Computed values

Q: What does mBEEF give for Zn7Se4S2Te [Cm]?
A: The theoretical bandgap energy is 1.53 eV.

Task: estimate the HSE result for Nb2Mg3O8 [#166].
Answer: theoretical bandgap energy 6.21 eV

Task: estimate the r²SCAN result for PtSnHf2S8 [#12].
Answer: theoretical bandgap energy 0.82 eV

Task: estimate the HISS result for PtMnBr6 [#148].
Answer: theoretical bandgap energy 2.64 eV

Q: What does HSE give for Ru2LaAsP [#107]?
A: The theoretical bandgap energy is 0.00 eV.

Q: What does WC give for Ag3Pt [#221] (+2% uniaxial strain along [001], other dimensions held)?
A: The theoretical bandgap energy is 0.00 eV.

Task: estimate the HISS result for Zn3HgSe3Te [#25].
Answer: theoretical bandgap energy 1.69 eV

Q: What does GW (G0W0@r2SCAN) give for YCd2SbO6 [#146] (on the lattice of Cd2YBiO6)?
A: The theoretical bandgap energy is 3.21 eV.

Experiment gives unstrained RuV (CsCl type, Pm-3m) a band gap of 0 eV (a metal, no gap).
Task: estimate the r2SCAN+D3(BJ)-ATM result for CsCl-type RuV (+2% biaxial strain in the (110) plane).
Answer: theoretical bandgap energy 0.00 eV

Task: estimate the HSE result for Al9Nb2W [#69].
Answer: theoretical bandgap energy 0.00 eV

Task: estimate the evGW0@r2SCAN result for ordered In0.4Al0.6N [#160].
Answer: theoretical bandgap energy 2.07 eV

Experimentally, Ca3SiO (Imma) has a band gap of 0.87 eV (powder, diffuse reflectance).
Q: What does HISS give for Ca3SiO [Imma]?
A: The theoretical bandgap energy is 0.77 eV.

In the lab, Cd0.25Zn0.75Se (alloy, F-43m) shows a band gap of 2.46 eV (film, 15 K, photoluminescence).
Task: estimate the TASK result for ordered Cd0.25Zn0.75Se [#25].
Answer: theoretical bandgap energy 2.48 eV

Task: estimate the ωB97X result for CaS3 [Aea2].
Answer: theoretical bandgap energy 6.83 eV

Task: estimate the HSE result for LuYLi6P4 [#12].
Answer: theoretical bandgap energy 0.80 eV

Q: What does LDA give for TlInCl4Br2 [P1]?
A: The theoretical bandgap energy is 1.99 eV.

Experimentally, SnSrO3 (orthorhombic perovskite, Pnma) has a band gap of 4.27 eV (indirect).
Task: estimate the DD-RSH-CAM result for SnSrO3 [#74].
Answer: theoretical bandgap energy 4.92 eV

Q: What does HSEsol give for Ga4AlAsBi4 [#160] (on the lattice of Ga4AlAsSb4)?
A: The theoretical bandgap energy is 0.00 eV.

Q: What does GGA-PBEsol give for NiPtMo2 [#65]?
A: The theoretical bandgap energy is 0.00 eV.

Q: What does PBEsol+D3(BJ) give for Mg4PbTe3Se2 [#12]?
A: The theoretical bandgap energy is 1.04 eV.

Task: estimate the HSE result for Cs3NaTe [Pm-3m].
Answer: theoretical bandgap energy 0.58 eV

Task: estimate the DD-r2SCANH result for SnCs2ClBr5 [#107].
Answer: theoretical bandgap energy 4.36 eV

Q: What does GW (G0W0@r2SCAN) give for GaVO4 [Fd-3m]?
A: The theoretical bandgap energy is 5.04 eV.

Task: estimate the PBE0 result for Cd2HgS2Se [#119].
Answer: theoretical bandgap energy 1.83 eV

Experiment gives unstrained Si (Si24, orthorhombic, Cmcm) a band gap of 1.3 eV (direct, approximate value).
Task: estimate the LDA result for open-framework Si (Si24) [Cmcm] (+0.8% uniaxial strain along [010]).
Answer: theoretical bandgap energy 0.40 eV

Task: estimate the SOGGA11 result for Ag2LiSbS4 [#82] (+1% uniaxial strain along [110]).
Answer: theoretical bandgap energy 1.29 eV

Task: estimate the HSE result for HgCd5Te6 [#156].
Answer: theoretical bandgap energy 1.07 eV

Q: What does B1WC give for GaAl2As3 [I-4m2] (at 2 GPa)?
A: The theoretical bandgap energy is 2.07 eV.

Q: What does rVV10 give for Ru2O2IBr3 [#1] (on the lattice of Nb2O2IBr3)?
A: The theoretical bandgap energy is 0.00 eV.

Task: estimate the HSE result for ordered In0.2Al0.8P [#82].
Answer: theoretical bandgap energy 2.37 eV

As measured, InCuSe2 (I-42d) has a band gap of 1.02 eV (chalcopyrite, approximate).
Task: estimate the rev-vdW-DF2 result for chalcopyrite InCuSe2.
Answer: theoretical bandgap energy 0.00 eV

Task: estimate the LDA result for ZnLiCsSe2 [#119] (on the lattice of CsLiZnS2).
Answer: theoretical bandgap energy 2.09 eV